Calculations on N5 Ni1 Zr4 (I4/m, No. 87) with PBEsol+SOC yield a net spin moment of 0.14 Bohr magnetons per atom.

Calculations on Mn1 Pt3 (P4/mmm, No. 123) with PBEsol+SOC (remark: not the ground state) yield a net spin moment of 0.93 Bohr magnetons per atom. When Mn1 Pt3 (Pm-3m) is measured, the saturation moment per atom is 1.01 μB.

Calculations on Se4 Ti3 (C2/m, No. 12) (+1.5% uniaxial strain parallel to [001]) with HSE06 (remark: doubtful: the run may have ended in a false, metastable or unconverged electronic or spin state) yield a net spin moment of 0.00 Bohr magnetons per atom.

With r²SCAN, we obtain for UPdSb2 (P4/nmm) (remark: not the ground state) a net spin moment of 0.63 Bohr magnetons per atom.

Calculations on CuF2 (Cmce) with optB88-vdW (remark: not the ground state; doubtful: the run may have ended in a false, metastable or unconverged electronic or spin state) yield a net spin moment of 0.00 Bohr magnetons per atom.

Calculations on Eu2AgAuAs2 (P-6m2) (+3% uniaxial strain along [1-100], other dimensions held) with PBEsol yield a net spin moment of 2.33 Bohr magnetons per atom.

Calculations on Co2 Mn1 Pd1 Ru2 (P4mm, No. 99) (in the unit cell of MnFe2PdCo2) with rVV10 yield a net spin moment of 1.09 Bohr magnetons per atom.

Calculations on Ge1 Mn1 Te3 (R-3, No. 148) (ferromagnetic order) with HSE06 yield a net spin moment of 0.80 Bohr magnetons per atom.

Calculations on Mn1 O4 Pt1 (C2/m, No. 12) with mBJ yield a net spin moment of 0.50 Bohr magnetons per atom.

With r²SCAN, we obtain for Co5 Fe2 Ni5 (C2/m, No. 12) (+0.5% equibiaxial strain in (010)) a net spin moment of 1.52 Bohr magnetons per atom.

Calculations on Co1 Ir1 Lu2 (P4/mmm, No. 123) (at 10 gigapascals) with LDA yield a net spin moment of 0.00 Bohr magnetons per atom.

With r²SCAN+SOC, we obtain for Cu1 Fe1 P2 Sr2 (P-6m2, No. 187) (remark: not the ground state) a net spin moment of 0.52 Bohr magnetons per atom.

With mBEEF, we obtain for Zr5Mn4Ru (P4/mmm) (remark: doubtful: the run may have ended in a false, metastable or unconverged electronic or spin state) a net spin moment of 0.65 Bohr magnetons per atom.

With LDA, we obtain for Co1 Cu3 (Cmmm, No. 65) (in the unit cell of CoPt3) a net spin moment of 0.39 Bohr magnetons per atom.

With r²SCAN, we obtain for Co1 Si1 V1 (P-62m, No. 189) (in the unit cell of MnCoSi) a net spin moment of 0.36 Bohr magnetons per atom.

Calculations on Co2 Mo3 Nb4 (P-3m1, No. 164) with HSE06 yield a net spin moment of 0.42 Bohr magnetons per atom.

Calculations on Co3 Fe3 Mn1 Pt1 (P4mm, No. 99) (-1% equibiaxial strain in (001)) with LDA (remark: not the ground state; doubtful) yield a net spin moment of 0.49 Bohr magnetons per atom.

With r²SCAN, we obtain for Co9 Cu1 Ti1 W1 (R3m, No. 160) (+1.5% uniaxial deformation along [1-100], cell otherwise fixed) (remark: doubtful) a net spin moment of 0.86 Bohr magnetons per atom.

Calculations on CoPt2Pd (P4/mmm) (on the lattice of CoPt2Ni) with PBEsol yield a net spin moment of 0.66 Bohr magnetons per atom.

Calculations on Mn2FeAl3 (P4/mmm) (-2% biaxial strain in the (001) plane) with PBEsol+SOC yield a net spin moment of 0.00 Bohr magnetons per atom.

With BEEF-vdW, we obtain for Co1 Ni3 Ru4 (Imm2, No. 44) (at 5 gigapascals) a net spin moment of 0.14 Bohr magnetons per atom.

With r²SCAN, we obtain for Co1 Si2 Ta1 Zr1 (I-4m2, No. 119) a net spin moment of 0.41 Bohr magnetons per atom.

With HSE06, we obtain for Ba1 Mn1 O4 Sr1 (I4mm, No. 107) a net spin moment of 0.00 Bohr magnetons per atom.

Calculations on Cs1 F6 Os1 (R-3m, No. 166) with rSCAN yield a net spin moment of 0.38 Bohr magnetons per atom.

With r²SCAN, we obtain for Ir1 O12 Y6 (R-3, No. 148) (+3% uniaxial strain parallel to [0001]) a net spin moment of 0.16 Bohr magnetons per atom.

With PBEsol+U+SOC, we obtain for Ag1 Gd1 Mg2 (I4/mmm, No. 139) (at 4.5 gigapascals) a net spin moment of 0.00 Bohr magnetons per atom.

Calculations on Pt2 S8 V1 Zr1 (P3m1, No. 156) with SCAN yield a net spin moment of 0.09 Bohr magnetons per atom.

Calculations on Al4 Co1 Fe3 (P4/mmm, No. 123) (at 2 gigapascals) with WC yield a net spin moment of 0.23 Bohr magnetons per atom.

Calculations on Cs2 F4 Mn1 (I4/mmm, No. 139) with PBEsol+SOC (remark: not the ground state) yield a net spin moment of 0.71 Bohr magnetons per atom.

With HSE06, we obtain for Co1 Mg1 Mn2 (F-43m, No. 216) (remark: doubtful) a net spin moment of 0.25 Bohr magnetons per atom.

With HISS, we obtain for Pu1 Sn3 (Pm-3m, No. 221) (remark: not the ground state) a net spin moment of 1.37 Bohr magnetons per atom.

With LDA, we obtain for La2Co4GeSb3 (P-4m2) a net spin moment of 0.16 Bohr magnetons per atom.